r2SCANh gives A-type O3Y2 a theoretical minimum vertical gap between the valence and conduction bands of 6.03 eV, a theoretical band gap including spin-orbit coupling of 5.54 eV, a ρ of 5.57 g cm⁻³ and an E_hull (compound itself excluded from the hull) of 57 meV per atom. Experimentally, O3Y2 (Ia-3) has a band gap of 5.6 eV (approximate), a band gap of 5.6 eV (approximate value) and a density of 5.01 g/cm³ (theoretical density). HSEsol gives PbFe2O4 [P1] a theoretical minimum vertical gap between the valence and conduction bands of 4.06 eV, a ρ of 5.55 g cm⁻³ and an E_hull (compound itself excluded from the hull) of 67 meV per atom. HSEsol predicts that trigonal Br9Cs3Sb2 [P-3m1, #164] has a theoretical minimum vertical gap between the valence and conduction bands of 2.36 eV, a theoretical band gap including spin-orbit coupling of 2.18 eV, a ρ of 4.35 g cm⁻³ and an E_hull (compound itself excluded from the hull) of -30 meV per atom. In the lab, Br9Cs3Sb2 (P-3m1) shows an optical gap of 2.3 eV (powder) and an optical gap of 2.5 eV (layered vacancy-ordered perovskite, powder, UV-vis reflectance). r2SCAN gives Ba2GeO3 [P63] a theoretical minimum vertical gap between the valence and conduction bands of 2.92 eV.